Calculated properties

formula; space group; system; lab value; method; computed smallest direct gap [eV]
rock-salt MgS; -; under an applied pressure of 5 GPa; -; GW (G0W0 from PBE); 5.780
anatase-type SnO2; -; -; SnO2 (P42/mnm): band gap 3.7 eV (n-type); HSE06; 3.719
B1 PbSe; -; under an applied pressure of 2 GPa; PbSe (rocksalt, Fm-3m) at ambient pressure: smallest direct gap 0.29 eV (300 K); GW (G0W0 from PBE); 0.213
tetragonal indium gallium phosphide (In2GaP3); I-4m2; keeping the In2AlP3 lattice; -; r2SCAN; 1.228
marcasite-type FeP2; Pnnm; -; -; GW (G0W0 from PBEsol); 0.934
hexagonal potassium zinc arsenide (KZnAs); P63/mmc; +1.5% [0001] uniaxial strain, lateral dimensions fixed; -; HSE06@PBE; 1.159
zinc-blende ZnS; F-43m; +1% strain applied along the [111] axis; ZnS (sphalerite, F-43m): band gap 3.8 eV (p-type); AM05; 2.372
tetragonal beryllium zinc selenide (BeZn2Se3); I-4m2; -; -; HSE06@PBE; 3.058
calcium oxide (CaO); -; -1.6% strain applied along the [111] axis; unstrained CaO (NaCl type, Fm-3m): smallest direct gap 6.88 eV (single crystal, 2 K, direct gap at X point); GW (G0W0 from PBE); 6.347
rhombohedral ordered Sc0.5Al0.5N; R-3m; under biaxial strain of +1.6% in the (0001) plane; -; GW (G0W0 from PBE); 3.781
rhombohedral B6P; R-3m; under biaxial strain of +1.2% in the (0001) plane; -; HSE06@PBE; 3.416
tetragonal ordered Sn0.125Si0.875; I-42m; -; -; PBE0@PBE; 1.760
zinc-blende BP; F-43m; at 2 GPa; BP (F-43m): smallest direct gap 4.25 eV (film, photo- and electroreflectance); GW (G0W0 from PBE); 4.298
trigonal indium aluminum nitride (InAl2N3); P3m1; -; -; LDA (VWN); 1.235
rhombohedral Al4C3; R-3m; -0.5% biaxial strain in the (0001) plane; -; TPSS; 1.957
HfSe2; P21/c; -; HfSe2 (1T, P-3m1): smallest direct gap 2.02 eV (reflectivity); HSE06@PBE; 1.630